| compound | space group | case | theory | atomic volume [Å3/atom] | observed |
|---|---|---|---|---|---|
| rhombohedral CdHg₄Se₂Te₃ | R3m | - | AM05 | 33 | - |
| rhombohedral Ga₂Y₃N₅ | R3m | - | PBEsol | 15 | - |
| cubic ordered Mg₀.₇₅Zn₀.₂₅O | Pm3̄m | (001) in-plane biaxial strain of +2% | r2SCAN | 10 | - |
| cubic Ta₆PtSn | Pm3̄ | - | r2SCAN | 18 | - |
| CdHgZn2S4 | P-42m | - | vdW-DF-cx | 23 | - |
| rhombohedral NaGeSb | R3m | - | r2SCAN | 28 | - |
| PtCu2 | C2/m | - | LDA | 12 | - |
| NbW2MoSi8 | Cmmm | - | HISS | 13 | - |
| rhombohedral MgLaNS | R3m | - | PBEsol | 18 | - |
| BaTiTa2O8 | P-3m1 | - | r2SCAN+rVV10 | 17 | - |
| BaHfN2 | I-42d | - | PBEsol | 19 | - |
| monoclinic P₂Se | P2₁/m | - | HSE06+D3(BJ) | 20 | - |
| trigonal NiCu₂ | P3̄m1 | - | MEAM (force field) | 11 | - |
| corundum-type V₂O₃ | - | - | MACE-MPA-0 (machine-learned potential) | 11 | volume 9.91 Å³/atom (diffraction) |
| monoclinic ordered GaSe₀.₅S₀.₅ | C2/m | - | PET-OMat-S+D3(BJ) (machine-learned potential) | 23 | - |
| In2Ga2As3Sb | P3m1 | at 2 GPa | SevenNet-0 (machine-learned potential) | 27 | - |
| tetragonal InGaAl₂Sb₄ | P4̄2m | - | PET-OMat-S+D3(BJ) (machine-learned potential) | 30 | - |
| orthorhombic In₃AlP₂As₂ | Amm2 | - | PET-OMAD-S (machine-learned potential) | 25 | - |
| hexagonal Hf₄ZnC₂P | P6̄m2 | - | AM05 | 15 | - |
| cubic LaZr₃N₄ | Pm3̄m | - | PBEsol | 13 | - |
| TaAl3 | Pm-3m | - | PET-OMAD-S (machine-learned potential) | 16 | TaAl3 (I4/mmm): volume 15.75 Å³/atom (293 K, diffraction) |
| rhombohedral Pb₂Sn₂SeTe₃ | R3m | - | PBEsol0 | 31 | - |
| TaNbCo4Al6 | I4/mmm | +0.5% biaxial strain in the (100) plane | BEEF-vdW | 13 | - |
| trigonal SrLaAl₂Si₂ | P3̄m1 | - | PET-OMAD-S (machine-learned potential) | 23 | - |